F$_{3}$LiNa$_{2}$ (space group No. 164), (0001) biaxial strain, ε = +1% / HSE06@PBE / theoretical direct band gap 8.665 eV
hcp Ir, (11-20) biaxial strain, ε = -3% / MACE-MPA-0 (machine-learned potential) / ΔE vs. the undeformed cell 55.58 meV/atom / mean in-plane stress σ$_{∥}$ (positive = tensile) -20.97 GPa
GeHfN$_{8}$Si$_{4}$ (space group No. 6) / GFN1-xTB (tight binding) (remark: doubtful) / effective mass of electrons 3.15 m₀
Al$_{3}$As$_{3}$B$_{2}$P$_{2}$ (space group No. 160), (11-20) biaxial strain, ε = -1% / MACE-MPA-0 (machine-learned potential) / V/N 18.6 Å^3/atom
α-FeO$_{4}$S (space group No. 63), AFM stacking of FM (001) layers / PBE / mass density 3.485 g/cm3 / average nearest-neighbor distance ⟨d$_{NN}$⟩ 1.581 Å; vs experiment: FeO4S (α, CrVO4 type, Cmcm): density = 3.65 g/cm³ (powder, X-ray density)
NbS$_{4}$Sn, free-standing 2D crystal / rSCAN / work function 6.16 eV
BCoNi (space group No. 69), pressure: 8 GPa / LDA / magnetization M 0.20 Bohr magnetons per atom
Co$_{4}$InLiSe$_{8}$ (space group No. 216) / PET-OMat-S (machine-learned potential) / polycrystalline longitudinal sound velocity 3.872 km s⁻¹ / speed of sound (shear waves, polycrystal) 1.655 km s⁻¹ / Debye temperature from elastic constants 205.3 K
Ga3InAs4 (space group Cm) / PBE / V/N 25.1 Å^3/atom
TiNb2N3 (space group Immm) / PBE / electronic DOS in a window of about ±0.2 eV centered on the Fermi energy 0.449 states/eV per atom
orthorhombic perovskite CdO$_{3}$Sn / SCAN (remark: doubtful: it includes the strain energy of another functional's geometry) / energy relative to the Cm phase -121.0 meV/atom
FeIr2Sn3 (space group Cmmm), on the lattice of FeCo2Sn3 / r2SCAN / electronic DOS in a window of about ±0.2 eV centered on the Fermi energy 0.432 states/eV per atom / spin polarization near the Fermi level -41.12 % / largest single-site spin moment (m$_{max}$) 1.834 μB
NiAs-type PtSb (space group No. 194), (11-20) biaxial strain, ε = -1% / PBE / V/N 21.2 Å^3/atom; vs experiment: unstrained PtSb (P63/mmc): volume = 20.20 Å³/atom (diffraction)
LuNaO$_{6}$Ti$_{2}$ (space group No. 38), pressure: 7.5 GPa / r2SCAN+rVV10 / harmonic average of the effective mass of holes over crystal directions 1.374 m₀
InSb (space group No. 63) / r2SCAN / V/N 28.8 Å^3/atom; vs experiment: InSb (F-43m): volume = 34.12 Å³/atom (diffraction)
beta-HgS (space group F-43m) / PET-MAD-S 1.6+D3(BJ) (machine-learned potential) / polycrystalline longitudinal sound velocity 3.063 km s⁻¹ / speed of sound (shear waves, polycrystal) 1.181 km s⁻¹ / Debye temperature from elastic constants 135.0 K; vs experiment: HgS (cinnabar, P3121): longitudinal speed of sound = 2.4 km/s, transverse speed of sound = 1.27 km/s; HgS (phase not stated): Debye temperature = 152 K (calorimetric, extrapolated to 0 K)